DFT results

crystal  space group  case  measured  method  remark  result
KYCuO3  Imm2  -  -  DFT (PBE)  -  heat of formation -1.87 eV per atom
MoSSe  P6̄m2, hexagonal  -  -  DFT (LDA)  -  volume 18.2 Å3/atom
Al₃P₂As  P3m1, trigonal  -  -  DFT (LDA)  without LO-TO splitting  highest phonon wavenumber at q = 0 (without LO–TO splitting) 439 cm-1
ordered Si₀.₅Ge₀.₂₅Sn₀.₂₅  R3m, rhombohedral  +2.4% uniaxial strain parallel to [11̄00]  -  DFT (r2SCAN)  -  a-axis length 4.157 Å; cell parameter along the c axis 20.01 Å; theoretical density 4.179 g cm⁻³; mean NN distance 2.461 Å; shortest Si–neighbor distance in the first coordination shell 2.404 Å; longest Si bond length in the first coordination shell 2.602 Å
hafnium titanium niobium oxide HfTi₂NbO₈  Cmmm, orthorhombic  keeping the HfTi₂VO₈ lattice  -  DFT (PBEsol)  -  calculated energy gap 0.00 eV
carborundum (SiC)  Pmm2, orthorhombic  ε_biax = -1.2% in the (010) plane  unstrained SiC (24-layer polytype, R3m): volume = 10.37 Å³/atom (diffraction)  MEAM (force field)  -  volume 10.4 Å3/atom
corundum-type gallia  -  -  band gap = 5.1 eV (α, corundum)  DFT (PBE)  -  calculated energy gap 2.76 eV
intermetallic MnFePdNi₅  Immm, orthorhombic  ε_biax = -1.2% in the (010) plane  -  DFT (PBEsol)  -  net magnetic moment μ 1.19 Bohr magnetons per atom